Calculated properties

crystal; space group; system; theory; remark; result; experimental value
hexagonal Ga3P2As; P63mc; In_Ga (next to 1 As and 3 P), 1 in 24; TASK; -; "calculated largest energy gap near the Fermi level 1.860 eV; calculated HOMO-LUMO gap 1.860 eV"; -
In3P2As; P63mc; neutral P vacancy (site 1 of 2), 36-atom cell; HSE06; doubtful: the moment doesn't fit the electron count, so bands are partly filled on this k-mesh; "calculated largest energy gap near the Fermi level 0.527 eV; calculated HOMO-LUMO gap 0.000 eV; net spin magnetization integrated over the cell 0.500 μ_B; highest spin magnetic moment among all atomic sites 0.059 μ_B"; -
rhombohedral potassium strontium beryllium fluoride (K2SrBe2F8); R-3m; -; DD-r²SCANH; -; "calculated largest energy gap near the Fermi level 13.63 eV; calculated HOMO-LUMO gap 13.63 eV"; -
triclinic ordered Hg0.5Zn0.5C2N2Se2; P1; v_C (q = 0), 28-atom cell; HSE06+SOC; -; "calculated largest energy gap near the Fermi level 1.965 eV; calculated HOMO-LUMO gap 1.965 eV; net spin magnetization integrated over the cell 1.992 μ_B; highest spin magnetic moment among all atomic sites 0.846 μ_B; maximum absolute m_orb over all atomic sites 0.003 μ_B"; -
stannite Cu2CdSnS4; -; Bi_Sn, 1 in 4; HLE17; -; "calculated largest energy gap near the Fermi level 0.748 eV; calculated HOMO-LUMO gap 0.000 eV"; undoped Cu2CdSnS4 (I-42m): band gap = 1.38 eV
orthorhombic francium manganese oxide (Fr3MnO4); Imm2; Cl_O (6-fold site), 1 in 16; HSE06; -; "calculated largest energy gap near the Fermi level 3.175 eV; calculated HOMO-LUMO gap 3.175 eV; net spin magnetization integrated over the cell 9 μ_B; highest spin magnetic moment among all atomic sites 2.405 μ_B"; -
triclinic lead cadmium tin telluride (Pb3CdSn3Te7); P1; -; r²SCAN-L; -; "calculated largest energy gap near the Fermi level 0.464 eV; calculated HOMO-LUMO gap 0.464 eV"; -
Pb8S5Se3; P-1; neutral Se interstitial, 32-atom cell; rev-vdW-DF2; -; "calculated largest energy gap near the Fermi level 0.473 eV; calculated HOMO-LUMO gap 0.473 eV"; -